DFT results

Cs₅CuSbAs in R3m
functional: r²SCAN
frequency of the lowest Γ-point optical mode (negative values denote imaginary frequencies): 29.52 1/cm

K₂ZnSe₂ in Immm
functional: HSE06
computed energy gap: 1.36 eV
measured: K2ZnSe2 (Ibam): band gap = 3.4 eV (powder, diffuse reflectance)

BeAl₂SiN₄ in I4̄2m
functional: r²SCAN
frequency of the lowest Γ-point optical mode (negative values denote imaginary frequencies): 384.5 1/cm
average ε_∞: 4.265
orientationally averaged refractive index in the long-wavelength limit: 2.065
birefringence Δn (n_e − n_o): 0.000

Ti₃FeRh₂ in P4/mmm, using the Zr₃FeRh₂ cell parameters
functional: PBEsol+DMFT
long-time d-shell moment in the paramagnet (maximum over sites): 1.056 μ_B
max. instantaneous d moment: 2.008 μ_B
effective mass enhancement: 1.782

TaS in P6₃/mmc
functional: HSEsol
remark: without LO-TO splitting
highest-frequency Γ mode without LO–TO splitting: 407 1/cm

KLiHgTe₂ in I4̄m2
functional: HSE06
computed energy gap: 1.34 eV

HgIn2Se4 in P-42m
functional: mBEEF
ΔH_f: -0.50 eV atom⁻¹

V₃Ag₄ in P6/mmm
functional: HISS
electronic density of states near the Fermi level (within about 0.2 eV): 0.330 states/eV per atom

Mg₂Al₂Se₃Te₂ in P3̄m1
functional: HSE06+D3
V/N: 26.0 A^3/atom

Ge3S2Se3Te in P3m1, on the lattice of Hf3S2Se3Te
functional: rVV10
remark: without LO-TO splitting
highest-frequency Γ mode without LO–TO splitting: 293 1/cm

MgC₂ in C2/m
functional: HSE06
computed energy gap: 3.64 eV

RbYS2 in P63/mmc, +0.75% biaxial strain in the (10-10) plane
functional: PET-OMat-S (machine-learned potential)
frequency of the lowest Γ-point optical mode (negative values denote imaginary frequencies): 41.84 1/cm

InGaTe₂ in P4/mmm
functional: AM05
V/N: 27.2 A^3/atom

antiperovskite Ca₃SnO
functional: PBEsol
remark: without LO-TO splitting
highest-frequency Γ mode without LO–TO splitting: 297 1/cm

ZrTiNi4Si4 in Cmmm
functional: PBEsol
polycrystalline longitudinal sound velocity: 6.836 km s⁻¹
v_t (polycrystal): 3.592 km s⁻¹
elastic-constant Debye temperature T_D: 507.9 K

Ba₄Zr₃PbO₁₂ in Im3̄m
functional: r²SCAN
frequency of the lowest Γ-point optical mode (negative values denote imaginary frequencies): 51.64 1/cm
average ε_∞: 4.588
orientationally averaged refractive index in the long-wavelength limit: 2.142
birefringence Δn (n_e − n_o): 0.000